Computed values

MACE-MPA-0 (machine-learned potential) gives ZrHfBa3O7 in #107 a C44 of 52.92 GPa.

PET-OMat-S (machine-learned potential) predicts that PtCo3Fe4 in #65 has a formation energy from the elements of -0.1 eV atom⁻¹.

PET-MAD-S 1.6 (machine-learned potential) gives TaNbP2 in Imm2 (-3% biaxial strain in the (010) plane, other dimensions held) a lowest optical-branch frequency at the BZ center (negative for an imaginary mode) of 164.6 1/cm.

TPSS gives TiHfSiGe in #6 an atomic volume of 16 Å³ per atom.

PET-OMat-S (machine-learned potential) predicts that Mg2SnO4 (magnesium orthostannate) in #55 has an atomic volume of 12 Å³ per atom.

DFT (PBEsol) predicts that Y2La4O9 in #146 (+1% biaxial strain in the (0001) plane) has a lattice parameter a of 6.686 angstrom, a lattice parameter c of 17.66 angstrom, a calculated density of 6.394 g/cm^3, an average distance from each atom to its closest neighbor of 2.328 angstrom, a shortest Y nearest-neighbour distance of 2.208 angstrom and a maximum first-shell Y–neighbour separation r_max of 2.242 angstrom.

DFT (PBEsol) predicts that SrSnO3 (strontium stannate) in #221 (at 20 GPa) has an average electron effective mass of 0.26 mₑ.

MS2 gives SnPt3 in #221 (on the lattice of Ti3Sn) a density of electronic states g(E) within roughly 0.2 eV on either side of the Fermi level of 0.320 states/eV per atom and an average Fermi velocity of 2.880 10⁵ m/s.

DFT (PBEsol) gives ordered Cd0.25Zn0.75S in #156 a calculated density of 4.405 g/cm^3, an average distance from each atom to its closest neighbor of 2.343 angstrom, a lattice parameter a of 3.857 angstrom, a lattice parameter c of 12.78 angstrom and a ⟨dNN⟩ (S site, 4-fold coordination) of 2.376 angstrom.

DFT (PBE) predicts that Zn3Cd2Mg2S7 in #160 has a calculated density of 3.632 g/cm^3, an average distance from each atom to its closest neighbor of 2.411 angstrom, a lattice parameter a of 3.993 angstrom, a lattice parameter c of 68.95 angstrom and a ⟨dNN⟩ (S site, 4-fold coordination) of 2.453 angstrom.

SCAN predicts that ZrSe2 (zirconium diselenide) in #194 (remark: doubtful: it includes the strain energy of another functional's geometry) has a total energy with respect to the Pca21 structure of 33.22 meV per atom.

MACE-MPA-0 (machine-learned potential) gives WNbTiC3 in #156 (remark: without LO-TO splitting) an ω_max(Γ) of 635 1/cm.

DFT (PBE) gives In2KCl3 in #71 a lowest optical-branch frequency at the BZ center (negative for an imaginary mode) of -47.73 1/cm.

PBE+D3(BJ) predicts that MoWS3Se in #156 (+3% uniaxial strain along [1-100]) has a calculated minimum direct band gap of 1.278 eV.

SevenNet-0 (machine-learned potential) predicts that FePb3S4 in Cmmm (remark: without LO-TO splitting) has an ω_max(Γ) of 268 1/cm.

AM05 predicts that 2H-copper aluminum oxide in #194 (at 15 GPa) has a calculated bandgap energy of 2.2 eV.

DFT-LDA gives ordered Mo0.5W0.5O3 in #38 (-1.6% biaxial strain in the (001) plane) a calculated bandgap energy of 1.5 eV.

r2SCAN meta-GGA gives TaWN2 in Cm (+1.6% biaxial strain in the (001) plane) a maximum first-shell Ta–neighbour separation r_max of 2.108 angstrom and an out-of-plane strain normal to (001) of -1.204 %.

DFT-LDA predicts that GeZnSe2 in P4mm (at 6 GPa) has a density of electronic states g(E) within roughly 0.2 eV on either side of the Fermi level of 0.408 states/eV per atom and an average Fermi velocity of 5.395 10⁵ m/s.

DFT (PBE) gives NbTaO5 in #25 (-1% uniaxial strain along [001]) a directionally averaged hole effective mass (harmonic mean) of 2.056 mₑ, an energy difference ΔE with respect to the unstrained lattice of 1.278 meV per atom and a uniaxial tensile stress (negative in compression) of -2.667 GPa.

PBE+D3(BJ) gives WMoS2Se2 in #156 an atomic volume of 19 Å³ per atom.

DFT-LDA predicts that MoWSSe3 in P3m1 (-3% uniaxial strain along [0001]) (remark: doubtful) has an average electron effective mass of 0.54 mₑ.

DFT (PBE) predicts that a sheet of ZnSiBr6 has a calculated bandgap energy of 2.3 eV.

DFT (PBE) gives monoclinic HfO2 in P21/c (-1% biaxial strain in the (100) plane) a maximum first-shell Hf–neighbour separation r_max of 2.250 angstrom and an out-of-plane strain normal to (100) of 0.740 %.

SevenNet-0 (machine-learned potential) gives Al4PBi2Sb in #156 a formation energy from the elements of -0.1 eV atom⁻¹.

DFT (PBE) gives ordered CsCl0.5Br0.5 in #123 (remark: without LO-TO splitting) an ω_max(Γ) of 112 1/cm.

DFT (PBEsol) gives InAl4Sb5 in R3m a directionally averaged hole effective mass (harmonic mean) of 0.159 mₑ.

SevenNet-l3i5+D3(BJ) (machine-learned potential) predicts that alpha-quartz silica (-3.6% uniaxial strain along [0001]) has an atomic volume of 12 Å³ per atom. Experiment gives unstrained SiO2 (P3221) a volume of 12.55 Å³/atom (diffraction).

DFT-LDA predicts that Al2ScYN4 in #25 (-3% uniaxial strain along [100]) has a directionally averaged hole effective mass (harmonic mean) of 0.423 mₑ, an energy difference ΔE with respect to the unstrained lattice of 13.91 meV per atom and a uniaxial tensile stress (negative in compression) of -14.39 GPa.

DFT (PBEsol) gives SrInVO4 in I4mm (at 7.5 GPa) (remark: doubtful) an atomic volume of 12 Å³ per atom.

PET-MAD-S 1.6+D3(BJ) (machine-learned potential) gives bromargyrite (silver bromide) (+1% biaxial strain in the (111) plane) a lowest optical-branch frequency at the BZ center (negative for an imaginary mode) of 81.01 1/cm.

DFT-LDA predicts that rock-salt TiN in Fm-3m has a density of electronic states g(E) within roughly 0.2 eV on either side of the Fermi level of 0.391 states/eV per atom, an average Fermi velocity of 7.482 10⁵ m/s, a GH of 213.4 GPa, a VRH Young's modulus of 523.9 GPa, a C11 of 693.6 GPa and a C12 of 134.1 GPa. Experiment gives it a shear modulus of 210 GPa (polycrystal, 298 K), a Young's modulus of 345 GPa, a C11 of 625 GPa (cubic) and a C12 of 171 GPa (cubic).